First-principles data

chromium antimony trisulfide (CrSbS3) [Pnma] was studied in DFT-PBE, where its largest local moment equals 2.53 Bohr magnetons, its net magnetization equals 0.00 T and its E(lowest non-FM order) − E(FM) equals -3 meV per magnetic atom. Experiment gives it an ordered moment of 2.37 μB (for Cr, neutron powder diffraction).
Within DFT (r2SCAN), Sr2Pb2SmCu3O8 [P4/mmm] (remark: 4f moments left out) is found to have a largest local moment of 0.50 Bohr magnetons, a net magnetization of 0.00 T and an E(lowest non-FM order) − E(FM) of -64 meV per magnetic atom.
K4Mn3O4(OH)2 [C2] was studied in DFT (r2SCAN), where its largest local moment equals 3.91 Bohr magnetons, its net magnetization equals 0.25 T and its E(lowest non-FM order) − E(FM) equals -331 meV per magnetic atom.
Within DFT (r2SCAN), Cs3CoS3 [Cmcm] is found to have a largest local moment of 2.51 Bohr magnetons, a net magnetization of 0.00 T and an E(lowest non-FM order) − E(FM) of -2 meV per magnetic atom.
ZnMnFeF6 [C2/m] was studied in DFT-PBE, where its largest local moment equals 4.16 Bohr magnetons, its net magnetization equals 0.51 T and its E(lowest non-FM order) − E(FM) equals -27 meV per magnetic atom.
Within DFT-PBE, full-Heusler Co2VGa is found to have a largest local moment of 0.95 Bohr magnetons, a net magnetization of 0.49 T, a magnitude of the spin polarisation of the Fermi-level density of states of 99 % and an E(lowest non-FM order) − E(FM) of 76 meV per magnetic atom. Experimentally, it has a saturation moment per atom of 0.487 μB (L2_1).
Pu3Hf6C5 [R-3m] was studied in DFT-PBE, where its largest local moment equals 4.87 Bohr magnetons, its net magnetization equals 0.00 T, its magnitude of the spin polarisation of the Fermi-level density of states equals 0.0 % and its E(lowest non-FM order) − E(FM) equals -178 meV per magnetic atom.
Within r2SCAN+rVV10, Na2NiF4 [Cm] (remark: the magnetic order is undecided) is found to have a largest local moment of 1.71 Bohr magnetons, a net magnetization of 0.27 T and an E(lowest non-FM order) − E(FM) of 0.0 meV per magnetic atom.
PuNb2O6 [Pmc21] was studied in DFT (r2SCAN), where its largest local moment equals 4.51 Bohr magnetons, its net magnetization equals 0.00 T, its magnitude of the spin polarisation of the Fermi-level density of states equals 0.0 % and its E(lowest non-FM order) − E(FM) equals -4 meV per magnetic atom.
GdWB2 [Pmmn] was studied in DFT (r2SCAN), where its largest local moment equals 7.04 Bohr magnetons, its net magnetization equals 0.00 T, its magnitude of the spin polarisation of the Fermi-level density of states equals 0.0 % and its E(lowest non-FM order) − E(FM) equals -3 meV per magnetic atom.
Within DFT (r2SCAN), Sc2Al [P-62c] is found to have a largest local moment of 0.30 Bohr magnetons, a net magnetization of 0.18 T, a magnitude of the spin polarisation of the Fermi-level density of states of 22 % and an E(lowest non-FM order) − E(FM) of 5 meV per magnetic atom.
Within r2SCAN+U, YFe2O4 [R-3m] is found to have a largest local moment of 3.62 Bohr magnetons, a net magnetization of 0.00 T, a magnitude of the spin polarisation of the Fermi-level density of states of 0.0 % and an E(lowest non-FM order) − E(FM) of -9 meV per magnetic atom.
Within DFT (r2SCAN), K2MnS2 [P42/mcm] is found to have a largest local moment of 4.06 Bohr magnetons, a net magnetization of 0.00 T and an E(lowest non-FM order) − E(FM) of -186 meV per magnetic atom. When K2MnS2 (orthorhombic K2MnS2 type, Ibam) is measured, the ordered moment is 2.279 μB (single crystal, for Mn, 4 K, single-crystal neutron diffraction).
Within DFT (r2SCAN), Li3TiCl6 [P4/nmm] is found to have a largest local moment of 0.77 Bohr magnetons, a net magnetization of 0.00 T and an E(lowest non-FM order) − E(FM) of -24.6 meV per magnetic atom.
RbMo2F7 [I4/mmm] was studied in r2SCAN+U, where its largest local moment equals 1.55 Bohr magnetons, its net magnetization equals 0.00 T and its E(lowest non-FM order) − E(FM) equals -14 meV per magnetic atom.
Within DFT (r2SCAN), Y4Ir [Pbcm] is found to have a largest local moment of 0.26 Bohr magnetons, a net magnetization of 0.08 T, a magnitude of the spin polarisation of the Fermi-level density of states of 9 % and an E(lowest non-FM order) − E(FM) of 27 meV per magnetic atom.